Calculated properties

formula, space group, theory, V/N [Å³ per atom], experiment
rhombohedral ruthenium aluminide (RuAl), R-3m, r2SCAN, 14, RuAl (Pm-3m): volume = 13.39 Å³/atom (diffraction)